formula; symmetry; system; experiment; method; calculated band gap Eg [eV]
Cu2CdSiS2Te2; C2; +2% uniaxial strain along [001], other dimensions held; -; DFT (r2SCAN); 0.9
CaMgS2; Cmcm; -; -; DD-RSH-CAM; 4.6
Cs2CaMgAs2; P-4m2; -; -; HISS; 2.1
Ir2Bi2SeS; P21; -; -; hybrid DFT (HSE06); 1.3
Lu4Au3Li; P4/mmm; -; -; DFT-PBEsol; 0.0
VWN; P31m; -; -; HSEsol; 0.0
CdGeO3; R-3c; -; -; hybrid DFT (HSE06); 2.9
Al2CS; P-4m2; -; -; LC-ωPBE; 5.7
Ti4AsSiN2; P-6m2; same cell size and shape as Ti4AuSiN2; -; hybrid DFT (HSE06); 0.0
TaAlSeCl4; C2; same cell size and shape as TaGaSeCl4; -; hybrid DFT (HSE06); 1.4
BeS; P42/mnm; uniaxial [001] strain of +1%; unstrained BeS (F-43m): band gap = 5.5 eV; DFT-PBEsol; 3.1
In3GaAlP5; R3m; -; -; PBE0+SOC; 2.2
Cs2LiScCl6; Fm-3m; -; -; GW (G0W0 from HSE06); 7.5
NiRhAl2; Fm-3m; -; -; hybrid DFT (HSE06); 0.0
SnGe6Si; P3m1; at p = 1 GPa; -; N12; 0.0
SrV2PdSe8; P-3; -; -; hybrid DFT (HSE06); 0.8
stannite Cu2CdGeSe4; I-42m; -3.6% biaxial strain in the (001) plane, other dimensions held; unstrained Cu2CdGeSe4 (α, stannite type, I-42m): band gap = 1.2 eV; PBE0+SOC; 1.7
Mo3Ru4Al; Cmmm; -; -; SOGGA; 0.0
Al5Bi3Se3; Pmm2; -; -; HLE16; 0.3
LaCuGa; Imm2; same cell size and shape as LaPdGa; -; r2SCAN-L; 0.0
CdZn3W4O16; P2; (100) plane strained biaxially by +1%; -; optB88-vdW; 2.9
InGa2AlSb4; I-42m; -; -; hybrid DFT (HSE06); 0.8
Pt2As; Immm; same cell size and shape as Ni2As; -; HSEsol; 0.0
PbB2SnO6; R-3; uniaxial [0001] strain of +1%; -; optPBE-vdW; 3.2
VNb3; Fm-3m; -; -; TPSS; 0.0
La3AgAl3Ge2; P-62m; -; -; HISS+SOC; 0.0
Na2ZrCl6; I4/m; -; -; PBE0; 5.6
LuTeH; P-6m2; -; -; HISS; 2.4
YPdAl5; P4/mmm; -; -; r2SCAN+rVV10; 0.0
MgZn3O4; I-42m; +1% uniaxial strain along [100], other dimensions held; Mg0.25Zn0.75O (alloy, wurtzite, P63mc): band gap = 3.8 eV (film, 300 K, optical absorption); GW (G0W0 from HSE06); 3.8
LiNbO3-type ZnSnO3; -; (11-20) plane strained biaxially by +2%; unstrained ZnSnO3 (R3c): band gap = 3.4 eV; BLYP; 0.7
FrLuSe2; R-3m; (10-10) plane strained biaxially by -0.8%; -; hybrid DFT (HSE06); 2.6